Computed values

| compound | symmetry | system | functional | result | observed |
|---|---|---|---|---|---|
| MnGeP2 | I-42d | - | r2SCAN meta-GGA | largest altermagnetic band splitting 0.33 eV; average AM spin splitting 0.044 eV; energy of the lowest non-altermagnetic order relative to the lowest altermagnetic order 33.3 meV per magnetic atom | - |
| Li2Mn5Ga5 | P-3m1 | - | r2SCAN meta-GGA | highest magnetic moment on any atom 3.88 μ_B; net magnetization 0.00 T; Fermi-level spin polarization magnitude 0.0 %; energetic preference for ferromagnetism over the lowest-lying alternative ordering -70 meV per magnetic atom | - |
| K2PtS | Cmcm | - | r2SCAN meta-GGA | average volume per atom 24.6 Å^3/atom | - |
| CdGeP2 | Pna21 | - | r2SCAN+D4 | average volume per atom 22.2 Å^3/atom | CdGeP2 (I-42d): volume 22.15 Å³/atom (diffraction) |
| Y2BrCl5 | P2_1/m, No. 11 | - | r2SCAN+rVV10 | ΔE_f -2.57 eV atom⁻¹ | - |
| Sc2NaCsS4 | R-3m, No. 166 | - | r2SCAN+rVV10 | magnetic moment 0.00 Bohr magnetons per atom | - |
| TcBa2O4 | I4/mmm, No. 139 | - | r2SCAN meta-GGA | average volume per atom 15.5 Å^3/atom | - |
| RbTaF6 | P63/mmc | - | r2SCAN meta-GGA | ρ 3.02 g/cm^3; cohesive energy 5.24 eV atom⁻¹ | - |
| CuKTe | P6_3/mmc, No. 194 | - | DFT (PBE) | theoretical direct gap E_g^dir 0.56 eV | - |
| SOF4 | C2/c, No. 15 | - | r2SCAN+rVV10 | magnetic moment 0.00 Bohr magnetons per atom | - |
| AlInCs2H6 | C2/m, No. 12 | gap: HSE06, wavelength: 589, thickness: 500 | r2SCAN with independent particles and HSE06's gap | high-frequency dielectric constant ε_∞ in the independent-particle approximation 3.97 | - |
| hexagonal Be3N2 | - | - | r2SCAN meta-GGA | ΔE_f -1.19 eV atom⁻¹ | formation enthalpy -136.5 kcal/mol (β, hexagonal, 298 K) |